Computed values

orthorhombic perovskite cadmium metastannate (+2.25% uniaxial deformation along [010], cell otherwise fixed) was studied in PBE, where its hole effective mass (harmonic mean over directions) equals 2.361 m₀, its E_strain equals 4.171 meV/atom and its σ_uniaxial (tensile > 0) equals 4.942 GPa.

Within LDA, β-bismuth monoiodide [#12] is found to have a CBM effective mass of 0.12 m₀. When it is measured, the electron mass is 0.15 m_e (2.6e+18 carriers per cm³, in the basal plane, Shubnikov-de Haas cyclotron mass).

Within PBEsol+U, MgCoO2 [Pmn21] (remark: not the ground state) is found to have a CBM effective mass of 0.30 m₀.

YInGa4Al2N8 [Pm] (-1.2% uniaxial strain along [100]) was studied in PBEsol, where its hole effective mass (harmonic mean over directions) equals 0.872 m₀, its E_strain equals 1.229 meV/atom and its σ_uniaxial (tensile > 0) equals -2.554 GPa.

Within MACE-MPA-0+D3(BJ) (machine-learned potential), LaRbF4 [#166] (biaxial ε∥ = +0.8%, (0001) plane) is found to have a cell volume per atom of 19.7 Å³/atom. In the lab, unstrained LaRbF4 (Pnma) shows a volume of 16.84 Å³/atom (295 K, diffraction).

Within PBE, Zr2PbBaO6 [#25] ([001], [100] shear strain component = +2.25%) is found to have a mean NN distance of 2.185 Å, a min. Pb–1NN distance of 2.459 Å and a longest Pb–X distance (X = first-shell neighbor) of 2.653 Å.

Within PBE, BaSrTi2O6 [P4/mmm] (at 6 GPa) is found to have a unit-cell edge length a of 5.578 Å, a unit-cell parameter c of 3.938 Å, a crystallographic density Dx of 5.646 g/cm³, a mean NN distance of 2.132 Å, a min. Ti–1NN distance of 1.969 Å and a longest Ti–X distance (X = first-shell neighbor) of 1.972 Å.

PdNi2Co [#156] was studied in MACE-MPA-0 (machine-learned potential), where its formation energy from the elements equals 0.09 eV/atom.